DFT results

| compound | symmetry | case | theory | remark | result | lab value |
|---|---|---|---|---|---|---|
| Pb2HfTiO6 | Imm2 | - | PBEsol+U | - | calculated minimum direct energy gap 2.849 eV | - |
| Fe2Pt3Ni3 | P4mm, tetragonal | - | EAM (force field) | - | volume 12.2 Å³ per atom | - |
| InGaSe2 | R3m | +4.5% uniaxial strain along [1-100] | r2SCAN+D3(BJ) | - | lowest zone-center optical phonon frequency (negative if imaginary) 51.16 1/cm | - |
| GeSi5N8 | Pm, monoclinic | (001) biaxial strain, ε = -2% | r²SCAN | doubtful | elastic strain energy 12.96 meV/atom | - |
| ReO3-type titanium(III) fluoride | - | - | SevenNet-l3i5 (machine-learned potential) | - | volume 15.4 Å³ per atom | TiF3 (R-3c): volume = 14.53 Å³/atom (diffraction) |
| CuAlTe2 | R-3m | - | GGA-PBEsol | doubtful: it includes the strain energy of another functional's geometry | formation energy -0.15 eV/atom | - |
| orthorhombic TiNiSi | - | - | AM05 | - | density of electronic states g(E) within roughly 0.4 eV on either side of the Fermi level 0.525 states/eV per atom | - |
| InGaSSe | - | atomically thin sheet | CHGNet 0.3.0 (machine-learned potential) | without LO-TO splitting | maximum zone-center phonon frequency (no LO-TO splitting) 243 1/cm | - |
| TiW | Cmmm | -1.5% uniaxial strain along [010] | GGA-PBEsol | - | maximum first-shell bond length around titanium 2.728 Å; average strain perpendicular to the loading direction 0.552 % | - |
| cubic PbTiO3 | Pm-3m | - | GGA-PBE | - | formation energy -2.30 eV/atom | PbTiO3 (tetragonal, P4mm): formation enthalpy = -2.3738 eV/atom (298 K) |
| Hf2WSiC4 | P3m1 | - | rSCAN | - | calculated electronic band gap 0.00 eV | - |
| SnTiN2 | R-3m, rhombohedral | under 5 GPa | GGA-PBEsol | - | calculated electronic band gap 0.00 eV | - |
| InScN2 | P3m1 | +1% biaxial strain in the (0001) plane | PET-MAD-S 1.6 (machine-learned potential) | - | elastic strain energy 1.494 meV/atom; average in-plane normal stress (+ tensile, − compressive) 1.518 GPa | - |
| cubic hafnium dioxide | Fm-3m, cubic | - | MACE-MPA-0 (machine-learned potential) | - | volume 10.9 Å³ per atom | volume = 11.15 Å³/atom (diffraction) |
| GaAl2As3 | I-4m2, tetragonal | - | GGA-PBEsol | - | volume 22.9 Å³ per atom | - |
| Sc2GeSiO7 | Cm, monoclinic | (010) biaxial strain, ε = +0.8% | PET-OMAD-S (machine-learned potential) | - | elastic strain energy 1.035 meV/atom; average in-plane normal stress (+ tensile, − compressive) 1.716 GPa | - |
| Ru4Ge3C | R3, rhombohedral | +1.5% [0001] uniaxial strain | GGA-PBE | - | lowest zone-center optical phonon frequency (negative if imaginary) 114.3 1/cm | - |
| SnO2 (stannic oxide) | P4_2/nmc, tetragonal | - | GGA-PBEsol | - | lowest zone-center optical phonon frequency (negative if imaginary) -30.47 1/cm | - |
| InSb (indium(III) antimonide) | - | +1.2% [111] uniaxial strain | rev-vdW-DF2 | - | elastic strain energy 0.923 meV/atom; σ_uniaxial (tensile > 0) 0.694 GPa | - |
| CrPSe4 | - | sheet, -1.2% biaxial strain in its plane | GGA-PBEsol | - | EA 5.01 eV | - |
| WMoS4 | - | atomically thin sheet | GGA-PBEsol | - | ionization energy 5.86 eV | - |
| Ge2Bi2Se5 | P-3m1 | - | HSE06@PBE | - | calculated minimum direct energy gap 0.773 eV | - |
| VP2O7 | P2_1, monoclinic | (100) biaxial strain, ε = -2.4% | SevenNet-0 (machine-learned potential) | - | elastic strain energy 5.549 meV/atom; average in-plane normal stress (+ tensile, − compressive) -2.819 GPa | - |
| alpha-elemental tin | - | under 2 GPa | GGA-PBEsol | - | density of electronic states g(E) within roughly 0.2 eV on either side of the Fermi level 0.054 states/eV per atom | - |